Task: estimate the AM05 result for CaMg2AsBi [P3m1].
Answer: volume 26.6 Å³ per atom

Q: What does optB88-vdW give for Ba4 Cu1 Pt2 Sb4 Zn1 [Imm2] (uniaxial strain ε = -3% along [001])?
A: The volume is 30.0 Å³ per atom.

Q: What does Stillinger-Weber (force field) give for Hg3 S1 Se2 [P3m1] (uniaxial strain ε = -1.6% along [112̄0])?
A: The volume is 26.9 Å³ per atom.

Task: estimate the r2SCAN+D3(BJ) result for Ga7 In1 S2 Se6 [P3m1].
Answer: volume 24.3 Å³ per atom

Task: estimate the DFT (PBEsol) result for strontium metavanadate [C2/m] (at 4 GPa).
Answer: volume 12.3 Å³ per atom
Experiment gives SrV2O6 (Pnma) at ambient pressure a volume of 12.49 Å³/atom (diffraction).

Task: estimate the r2SCAN+D3(BJ)-ATM+SOC result for Au2 Rb2 S1 Se1 [Amm2].
Answer: volume 30.5 Å³ per atom

Q: What does optB88-vdW give for NbRuRhPt [Pmmm]?
A: The volume is 15.2 Å³ per atom.

Q: What does DFT-LDA give for Ga4Se3S5 [P1] (+1.2% biaxial strain in the (001) plane)?
A: The volume is 21.6 Å³ per atom.

Q: What does PET-OMat-S (machine-learned potential) give for Al4 Sc1 Ti1 [F4̄3m]?
A: The volume is 17.2 Å³ per atom.

Task: estimate the hybrid DFT (HSE06) result for Ge1 O1 Pb3 [Imma].
Answer: volume 24.2 Å³ per atom

Q: What does PET-OMat-S (machine-learned potential) give for Ge1 Mg1 Pb3 Te5 [R3m]?
A: The volume is 31.9 Å³ per atom.

Task: estimate the PET-OMat-S (machine-learned potential) result for Hg1 Mg4 S1 Se4 [R3m].
Answer: volume 26.9 Å³ per atom

Q: What does DFT-LDA give for Ca1 Cl2 I2 Rb2 [I4/mmm] (at 1.5 GPa)?
A: The volume is 32.9 Å³ per atom.

Q: What does DFT (PBEsol) give for silicon carbide [Imm2] (under biaxial strain of -1.5% in the (001) plane)?
A: The volume is 11.0 Å³ per atom.
In the lab, unstrained SiC (R3m) shows a volume of 10.33 Å³/atom (diffraction).

Task: estimate the DFT (r2SCAN) result for Cd1 Mg1 [P4/mmm].
Answer: volume 21.0 Å³ per atom
In experiments on Cd1 Mg1 (Pmma), the volume is 21.31 Å³/atom (diffraction).

Task: estimate the DFT (r2SCAN) result for Cl6 Li1 Rb1 Sn1 [P312] (under biaxial strain of -0.8% in the (0001) plane).
Answer: volume 29.9 Å³ per atom

Q: What does DFT (PBEsol) give for mercuric oxide [I4/m]?
A: The volume is 19.7 Å³ per atom.
Experimentally, HgO (Imm2) has a volume of 16.13 Å³/atom (diffraction).

Task: estimate the PET-OMat-S (machine-learned potential) result for Al2 C1 S1 [P4̄m2] (at 3 GPa).
Answer: volume 15.1 Å³ per atom

Q: What does MACE-MPA-0+D3(BJ) (machine-learned potential) give for Cd2 Mg1 Se5 Zn2 [Imm2]?
A: The volume is 25.8 Å³ per atom.

Task: estimate the MACE-MPA-0 (machine-learned potential) result for Ag4 Ca1 Pd1 [F4̄3m].
Answer: volume 20.2 Å³ per atom

Q: What does hybrid DFT (HSE06) give for Ag2 Ba1 S2 Se2 Sn1 [C2] (under biaxial strain of +1% in the (001) plane)?
A: The volume is 27.6 Å³ per atom.

Task: estimate the r2SCAN+SOC result for Ag2HgGeSe3Te [Cm] (at 3 GPa).
Answer: volume 25.8 Å³ per atom

Q: What does DFT (r2SCAN) give for Cd3 Se2 Te1 [P3m1]?
A: The volume is 30.9 Å³ per atom.

Task: estimate the DFT-LDA result for Br2 Cl6 I3 Sb1 [P1̄] (at 6 GPa).
Answer: volume 23.0 Å³ per atom